Simulation summary

Task: estimate the HSE06 hybrid DFT result for Cd3HgSe4 (space group R3m).
Answer: calculated smallest direct gap 0.867 eV

Task: estimate the DFT (PBEsol) result for SrGeCl6 (space group Fm-3m).
Answer: calculated smallest direct gap 1.560 eV

Q: What does HSE06+D3(BJ) give for Mo2S3Te (space group Pm)?
A: The calculated smallest direct gap is 1.843 eV, the G_H is 49.13 GPa, the polycrystalline Young's modulus (Hill) is 119.2 GPa and the ν_VRH is 0.213.

Q: What does DD-r2SCANH give for InGaAl2Sb4 (space group Cm)?
A: The calculated smallest direct gap is 1.048 eV.

Q: What does HSE06 hybrid DFT give for InAl3P4 (space group Pmm2)?
A: The calculated smallest direct gap is 2.194 eV.

Q: What does HSE06 hybrid DFT give for Ga3B2As5 (space group R3m)?
A: The calculated smallest direct gap is 0.784 eV.

Q: What does AK13 give for ZrSn2S2Se4 (space group P-3m1)?
A: The calculated smallest direct gap is 1.561 eV.

Q: What does DD-RSH-CAM give for LiSrP (space group P63/mmc)?
A: The calculated smallest direct gap is 2.214 eV and the median ħω of optical transitions is 4.715 eV.

Task: estimate the GW (G₀W₀@HSE06) result for ZrAs2O6F2 (space group P-3m1) (at 2 GPa).
Answer: calculated smallest direct gap 7.242 eV

Q: What does DD-r2SCANH give for SrCd2O3 (space group P-3m1)?
A: The calculated smallest direct gap is 2.705 eV.

Task: estimate the DFT-LDA result for cotunnite (PbCl2) (space group Pnma).
Answer: calculated smallest direct gap 3.710 eV
When PbCl2 (Pnma) is measured, the band gap is 4.86 eV (orthorhombic, 5 K, from n=1 and n=2 excitons, assumed hydrogenic, exciton series).

Task: estimate the GLLB-SC result for SrSnS2 (space group R-3m) (on the lattice of SrPbS2).
Answer: calculated smallest direct gap 2.507 eV

Q: What does GW (G₀W₀@HSE06) give for α-cristobalite SiO2 (+1% biaxial strain in the (001) plane)?
A: The calculated smallest direct gap is 9.102 eV.
As measured, unstrained SiO2 (P42/mnm) has an optical gap of 8.75 eV (single crystal, 290 K, optical absorption threshold).

Task: estimate the evGW0@r2SCAN result for BiSbTe5 (space group Cm) (-1% uniaxial strain along [010]).
Answer: calculated smallest direct gap 0.893 eV

Q: What does DFT-LDA give for Ca6S5Se (space group C2/m) (-1% uniaxial strain along [100])?
A: The calculated smallest direct gap is 2.708 eV.

Q: What does HSE06 hybrid DFT give for NaAgCdSnS4 (space group I-4) (on the lattice of NaAgZnSnS4)?
A: The calculated smallest direct gap is 2.158 eV.

Q: What does HSE06 hybrid DFT give for Li3PSe4 (space group P-43m)?
A: The calculated smallest direct gap is 3.260 eV.

Task: estimate the r2SCAN meta-GGA result for MgAlPSe (space group R3m).
Answer: calculated smallest direct gap 3.031 eV

Q: What does PBEsol+D3(BJ) give for Ba2MgO3 (space group P-3m1)?
A: The calculated smallest direct gap is 2.252 eV.

Q: What does WC give for ilmenite-type MgGeO3 (space group R-3) (+1% uniaxial strain along [0001])?
A: The calculated smallest direct gap is 4.117 eV.
As measured, unstrained MgGeO3 (Pbca) has an optical gap of 5.68 eV (polycrystal, 295 K, diffuse reflectance).

Q: What does HISS give for BaCaSe2 (space group P63/mmc)?
A: The calculated smallest direct gap is 3.736 eV.

Q: What does HSE06 hybrid DFT give for Lu2YBiO6 (space group R3) (on the lattice of Lu2BiSbO6)?
A: The calculated smallest direct gap is 4.618 eV.

Task: estimate the HSE06 hybrid DFT result for AlB3N4 (space group P-43m) (-1.5% uniaxial strain along [111]).
Answer: calculated smallest direct gap 4.940 eV

Q: What does r2SCAN+rVV10 give for GaAlN2 (space group R3m)?
A: The calculated smallest direct gap is 3.031 eV.

Task: estimate the HSE06 hybrid DFT result for Sn2Pb3Se2Te3 (space group R3m) (-2.4% uniaxial strain along [1-100], other dimensions held).
Answer: calculated smallest direct gap 0.523 eV

Task: estimate the r2SCAN+D4 result for Sr2ThCu2S5 (space group C2/m).
Answer: calculated smallest direct gap 1.256 eV

Task: estimate the M06 result for BaSrTe2 (space group P4/mmm) (-2% uniaxial strain along [001]).
Answer: calculated smallest direct gap 2.989 eV

Task: estimate the r2SCAN meta-GGA result for γ-GaSe (space group R3m) (-1% uniaxial strain along [1-100]).
Answer: calculated smallest direct gap 1.579 eV
In the lab, unstrained GaSe (R3m) shows a band gap of 2.01 eV (295 K, photoluminescence peak).

Task: estimate the HSE06 hybrid DFT result for GaAl3BAs5 (space group R3m) (on the lattice of InAl3BAs5).
Answer: calculated smallest direct gap 0.838 eV

Task: estimate the HSE06 hybrid DFT result for Cs2ScInTe4 (space group C2).
Answer: calculated smallest direct gap 2.709 eV

Task: estimate the DD-r2SCANH result for B3N2P (space group I-4m2).
Answer: calculated smallest direct gap 2.797 eV

Task: estimate the N12-SX result for Al4N3P (space group P-43m) (+2.25% biaxial strain in the (001) plane, other dimensions held).
Answer: calculated smallest direct gap 0.650 eV